{"compound": "tetragonal Ti₆CBi₂", "space_group": "#139", "method": "WC", "remark": "doubtful: the average over energy may be far from the value at the Fermi level itself, and can even change the other way", "mean density of states in a window of roughly ±0.2 eV centred on EF [states/eV per atom]": 1.026}
{"compound": "cubic Ti₂WNi", "space_group": "#225", "system": "zirconium dopant on a titanium site (Zr_Ti), 1 of 16 replaced", "method": "SOGGA", "mean density of states in a window of roughly ±0.4 eV centred on EF [states/eV per atom]": 0.731}
{"compound": "tetragonal Au₆CuIn₂", "space_group": "#136", "system": "(100) facet, 8.8 Å slab", "method": "r2SCAN meta-GGA", "WF [eV]": 4.47}
{"compound": "CrMnAl2", "space_group": "P4mm", "method": "DFT (PBEsol)", "remark": "without LO-TO splitting", "ω_max(Γ) [cm⁻¹]": 439}
{"compound": "monoclinic Bi₄STe₂Se₃", "space_group": "#8", "method": "r2SCAN+D3(BJ)", "calculated band-gap energy [eV]": 0.79}
{"compound": "RbAg3Se2", "space_group": "C2/m", "method": "HSE06 hybrid DFT", "density [g/cc]": 6.094, "average nearest-neighbor distance ⟨dNN⟩ [angstrom]": 2.773, "lattice parameter along the a axis [angstrom]": 16.82, "b-axis lattice constant [angstrom]": 4.447, "cell length c [angstrom]": 9.070, "interaxial angle β in the conventional cell [deg]": 114.4, "lab value": "a = 16.654, b = 4.407, c = 8.854 Å (diffraction, on the paper's own axes)"}
{"compound": "orthorhombic Ni₅B₃", "space_group": "#69", "system": "platinum dopant on a nickel site (Pt_Ni) (4-fold site), 1 of 20 replaced", "method": "DFT (PBEsol)", "ΔE_sub [eV]": 1.29}
{"compound": "Co4Fe4Pd3PtNi4", "space_group": "C2/m", "method": "DFT (PBEsol)", "average bond length from Pd to its 12 closest atoms [angstrom]": 2.563, "average bond length from Pt to its 12 closest atoms [angstrom]": 2.565}
{"compound": "tetragonal Ti₂Au", "space_group": "#139", "system": "(001) facet, 16.7 Å slab", "method": "vdW-DF-cx", "mean density of states in a window of roughly ±0.2 eV centred on EF [states/eV per atom]": 1.190}
{"compound": "CaIn3Bi2", "space_group": "C2/c", "method": "r2SCAN meta-GGA", "E_f [eV/atom]": -0.27}
{"compound": "tetragonal silver aluminate", "space_group": "#122", "system": "(110) facet, 10.5 Å slab", "method": "TASK", "ionization potential (IP) [eV]": 5.75}
{"compound": "monoclinic Pt₃TeSe₄S", "space_group": "#8", "method": "rev-vdW-DF2", "volume per atom [Å3/atom]": 21.3}